Computed values

- tetragonal ordered TiRhAs0.5P0.5 (space group P-4m2): TPSS cell volume per atom 16 Å³/atom
- Sc2Cu4AlGa5 (space group Cmmm): r2SCAN+SOC cell volume per atom 15 Å³/atom
- triclinic Zn2Sn2P2BiSb (space group P1): GGA-PBEsol cell volume per atom 27 Å³/atom
- Ru3RhPt2 (space group P3m1): PET-MAD-S 1.6 (machine-learned potential) cell volume per atom 14 Å³/atom
- TiGe2 (space group P6222): LDA cell volume per atom 15 Å³/atom; vs experiment: TiGe2 (Fddd): volume 15.97 Å³/atom (diffraction)
- tetragonal LiCu2AgZrSe4 (space group P-42m): r²SCAN cell volume per atom 23 Å³/atom
- orthorhombic AgTeCl3F3 (space group Fmm2): r²SCAN cell volume per atom 25 Å³/atom
- β-PtO2 (space group Pnnm): r²SCAN cell volume per atom 11 Å³/atom
- orthorhombic Ta2NbW3 intermetallic (space group Cmmm): GGA-PBEsol cell volume per atom 16 Å³/atom
- trigonal Y3ZnAl2 intermetallic (space group P-3m1): GGA-PBEsol cell volume per atom 22 Å³/atom
- monoclinic Ti2Pt3Zn intermetallic (space group C2/m): MACE-MPA-0 (machine-learned potential) cell volume per atom 15 Å³/atom
- monoclinic TaTiNi10 intermetallic (space group C2/m): SOGGA cell volume per atom 11 Å³/atom
- tetragonal lithium indium bismuth sulfide (LiIn2BiS2) (space group I-4m2): r2SCAN+D3(BJ) cell volume per atom 27 Å³/atom
- monoclinic KGeH3 (potassium germyl) (space group P2_1/m): HSE06 cell volume per atom 17 Å³/atom
- cubic ordered FeIrMnAl0.25Ga0.75 (space group P-43m): MACE-MPA-0 (machine-learned potential) cell volume per atom 14 Å³/atom
- cubic IrRhAl2 intermetallic (space group Fm-3m): GGA-PBEsol cell volume per atom 13 Å³/atom
- ZrTaNbMoS8 (space group Pmm2): r2SCAN+D3(BJ) cell volume per atom 20 Å³/atom
- tetragonal TiTa2Mo5 intermetallic (space group I4/mmm): r²SCAN cell volume per atom 16 Å³/atom
- tetragonal CaMgAu5 intermetallic (space group I-4m2): HSE12s cell volume per atom 20 Å³/atom
- monoclinic rhodium zinc boride (Rh2ZnB) (space group P2_1/m): PET-OMat-S (machine-learned potential) cell volume per atom 12 Å³/atom
- orthorhombic Cu2SiTe3 (space group Fdd2): PET-OMat-S+D3(BJ) (machine-learned potential) cell volume per atom 25 Å³/atom
- BaSr2CaZr2Ti2O12 (space group R3m): SevenNet-l3i5 (machine-learned potential) cell volume per atom 14 Å³/atom
- tetragonal zirconium selenide (Zr3Se) (space group I-4): GGA-PBEsol cell volume per atom 20 Å³/atom
- monoclinic Ta16AgAu intermetallic (space group C2/m): GGA-PBEsol cell volume per atom 18 Å³/atom
- tetragonal Sr3YZn4 intermetallic (space group P4/mmm): r²SCAN cell volume per atom 27 Å³/atom
- SrVCoP2 (space group I-4m2): MACE-MPA-0 (machine-learned potential) cell volume per atom 18 Å³/atom
- monoclinic KRhSeS (space group C2/m): GGA-PBEsol cell volume per atom 21 Å³/atom
- cubic Rb3Bi (space group Fm-3m): r²SCAN cell volume per atom 46 Å³/atom
- Nb3Ta (space group Fmmm): GGA-PBEsol cell volume per atom 18 Å³/atom
- hexagonal Ti4SnC2P (space group P-6m2): PET-OMat-S (machine-learned potential) cell volume per atom 14 Å³/atom
- orthorhombic Pu (plutonium) (space group Fddd): SevenNet-l3i5 (machine-learned potential) cell volume per atom 18 Å³/atom; vs experiment: Pu (P21/m): volume 20.04 Å³/atom (diffraction)
- rhombohedral Li3MoO3F3 (space group R3): r²SCAN cell volume per atom 10 Å³/atom